Calculated properties

PBEsol run on orthorhombic CuInSn (space group Ima2) finished: volume = 19.6 Å³/atom
LDA run on monoclinic Ge₂STe (space group Cm), +1% (001) biaxial strain finished: volume = 22.7 Å³/atom
PBEsol run on monoclinic NaYAs₂O₇ (space group C2), +1% [100] uniaxial strain finished: volume = 14.5 Å³/atom
r2SCAN run on monoclinic Sr₂MgPbS₄ (space group P2/m) finished: volume = 25.0 Å³/atom
r2SCAN run on trigonal Sn₄Ge₂SeTe₅ (space group P3m1) finished: volume = 30.5 Å³/atom
r2SCAN run on ScSbO4 (space group P21/c) finished: volume = 11.9 Å³/atom
PET-OMAD-S (machine-learned potential) run on Cs2AgRhCl6 (space group P-3m1) finished: volume = 28.4 Å³/atom
mBEEF run on orthorhombic Zr₄Mo₄Al₃Ga (space group Amm2) finished: volume = 17.8 Å³/atom
MACE-MPA-0 (machine-learned potential) run on orthorhombic TaW (space group Cmmm) finished: volume = 17.0 Å³/atom
rMS-RPBEl run on orthorhombic CsRbPb₂Br₆ (space group Pmn2₁) (remark: doubtful: it relaxed to a cell whose proportions differ from the given one's by over 8%) finished: volume = 43.1 Å³/atom
r2SCAN run on δ′-niobium nitride finished: volume = 10.7 Å³/atom; vs experimental value: volume 10.55 Å³/atom (diffraction)
PBEsol run on tetragonal Ga₂Al₃N₅ (space group I4/mmm) finished: volume = 8.8 Å³/atom